Formula  Symmetry  experiment  Functional  Remark  E_form [eV atom⁻¹]
orthorhombic Al3AgPtRu  Amm2  -  DFT-r2SCAN  -  -0.47
monoclinic Ga2Al2GeAs2Se  C2  -  r2SCAN+D3(BJ)-ATM+SOC  doubtful: it includes the strain energy of another functional's geometry  -0.45
tetragonal Na2TeCl2Br4  I4/m  -  DFT (LDA)  -  -1.19
Cu2Sn  P4/nmm  -  PET-OMat-S (machine-learned potential)  -  -0.01
cubic Cu4AlTa  F-43m  -  PET-OMat-S (machine-learned potential)  -  0.05
Ti4PdAu  Cmmm  -  OFR2  -  -0.40
orthorhombic RhIrMoV  Pmmm  -  DFT-PBEsol  -  -0.34
tetragonal TaCo2Si2  I4/mmm  -  DFT-HSE06  -  -0.35
tetragonal In4RbI5  I4/m  -  SG4  doubtful: it includes the strain energy of another functional's geometry  -0.64
rhombohedral Zn3Hg2S2Se3  R3m  -  DFT-r2SCAN  -  -0.60
monoclinic CaN6  P21/m  CaN6 (Fddd): formation enthalpy = 46.15 kJ/mol (thermochemical measurement)  SCAN+rVV10  -  -0.27
hexagonal AlPdZr  P63/mmc  -  DFT-HSE06  doubtful: it includes the strain energy of another functional's geometry  -0.80
tetragonal PtLaAs  I41md  -  DFT-HSE06  -  -1.51
tetragonal Fe2Sr2OS2H2  I4/mmm  -  DFT-PBEsol  -  -0.97
triclinic HfCaSe3  P-1  -  PET-MAD-S 1.6 (machine-learned potential)  -  -1.70
CsK2AsO4  I-42m  -  DFT (LDA)  -  -1.85
ReB3  R-3m  -  WC  -  -0.13
Ni2Si3  P63/mmc  -  DFT-r2SCAN  -  -0.38
NaLi3Se2  P-4m2  -  MACE-MPA-0 (machine-learned potential)  -  -1.18
PbHfO3  R3m  -  DFT-PBEsol  -  -2.64
orthorhombic Sn2Cd2SSe2Te  Pmm2  -  MS-B86bl  doubtful: it includes the strain energy of another functional's geometry  -0.32
hexagonal InTi4C2P  P-6m2  -  OFR2  -  -0.97
monoclinic Ga2Al2GeSb2Te  C2  -  MS0  -  -0.21
rhombohedral NbAu3SeTe3  R3m  -  DFT-PBEsol  -  -0.24